Simulation summary

With Tersoff (force field), we obtain for 4H-Ge in P6_3/mmc (+1.5% biaxial strain in the (0001) plane) a frequency of the lowest Γ-point optical mode (negative values denote imaginary frequencies) of 73.18 cm⁻¹.

Calculations on PbAs2S2Te2 in R-3m with DFT-LDA (remark: doubtful: the gap is so narrow that the bands may be inverted) yield a hole eff. mass (directional harmonic avg.) of 0.117 m_e.

Calculations on SnSi5C6 in C2 with SevenNet-0 (machine-learned potential) yield a ΔE_f of -0.07 eV per atom.

With DFT (PBEsol), we obtain for Au7Ag in Pmmm (+0.75% uniaxial strain along [001]) a DOS(E_F) of 0.297 states/eV per atom.

Calculations on In5P4Sb in R3m (-2% biaxial strain in the (0001) plane) with DFT (PBEsol) yield a calculated band gap of 0.00 eV.

Calculations on Ti3Al3C5 in P6_3/mmc (+2% biaxial strain in the (0001) plane) with PET-OMat-S (machine-learned potential) yield a volume per atom of 11.1 A^3/atom.

Calculations on ScGaGeSiO7 in P1 (-1% biaxial strain in the (001) plane) with r2SCAN meta-GGA yield a volume per atom of 11.1 A^3/atom.

Calculations on ordered Al0.25In0.75P0.25Sb0.75 in R3m with DFT-LDA yield a frequency of the lowest Γ-point optical mode (negative values denote imaginary frequencies) of 42.18 cm⁻¹.

Calculations on ordered Cd0.25Hg0.25Zn0.5S in P3m1 with DFT (PBE) (remark: without LO-TO splitting) yield a highest-frequency Γ mode without LO–TO splitting of 320 cm⁻¹.

Calculations on V2Se5 in I4/mmm (at 6 GPa) with r2SCAN meta-GGA yield a cell parameter a of 6.545 angstrom, a unit-cell edge length c of 9.113 angstrom, a density of 4.226 g cm⁻³, a mean nearest-neighbour distance of 2.247 angstrom, a minimum first-shell distance around V of 2.154 angstrom and a longest center-to-vertex distance in the V coordination polyhedron of 2.317 angstrom.

With PET-OMAD-S (machine-learned potential), we obtain for Ta4HfC5 in C2/m a Hill-averaged shear modulus G_H of 160.6 GPa and an E_VRH of 406.9 GPa. In the lab, Ta0.8Hf0.2C (alloy, Fm-3m) shows a Young's modulus of 484 GPa (nanoindentation).

With LAK, we obtain for AuNi2 in I4/mmm (spins alternating (110) planes) a largest local spin magnetic moment μ_spin of 0.602 μB.

With SCAN, we obtain for Zr5C2N3 in R-3m a calculated band gap of 0.00 eV.

With DFT (PBEsol), we obtain for Ta6WC7 in C2/m a volume per atom of 10.8 A^3/atom.

With DFT-LDA, we obtain for bcc Fe (+4.5% biaxial strain in the (111) plane, other dimensions held) a magnetic moment of 2.36 μB per atom. Experiment gives unstrained Fe (bcc, Im-3m) a saturation moment per atom of 2.2 μB.

Calculations on ordered Ba0.5Ca0.5TiO3 in Fm-3m with DFT (PBEsol) yield a frequency of the lowest Γ-point optical mode (negative values denote imaginary frequencies) of -144.0 cm⁻¹.